Computed values

Calculations on Li₂BaMg₂Si₂ in No. 166 with r2SCAN+rVV10 yield a magnetization M of 0.00 μB/atom.
With r2SCAN, we obtain for wolframite-type GaTaO₄ a r2SCAN Boltzmann-transport lattice thermal conductivity κl along the best-conducting direction at 300 K of 11.62 W/m-K.
With r2SCAN+U, we obtain for K2NiF4-type SrLaCoO₄ in No. 107 an average volume per atom of 12.7 Å³ per atom.
With r2SCAN, we obtain for Na₄TeO₅ in No. 2 a magnetization M of 0.00 μB/atom.
Experimentally, Ag2CdSiS4 (Pmn21) has a band gap of 2.56 eV (powder, diffuse reflectance). With HSE06, we obtain for Ag2CdSiS4 in I-42m a computed energy gap of 2.09 eV.
With r2SCAN, we obtain for TbCo₉Si₂ in No. 141 a bulk modulus B0 of 164 GPa.
Calculations on hexagonal Sb₂Te in No. 164 with r2SCAN+D4 (remark: only rough, in a semimetal) yield a plasma frequency anisotropy ωp,mid/ωp,max along the principal axes of 1.
With r2SCAN, we obtain for HfMoRe₂ in No. 225 a spin polarization of the current (negative for minority spin) of 0.00 %, a min. plasma freq. over all directions of 3.56 eV, an intraband plasma frequency maximised over crystal directions of 3.56 eV, an electron mean free path–resistivity product λρ_0 of 23.3 10⁻¹⁶ Ω m², a minimum ρλ over the transport axes of 23.3 10⁻¹⁶ Ω m² and a resistivity times electron mean free path along the axis where the product is largest of 23.3 10⁻¹⁶ Ω m².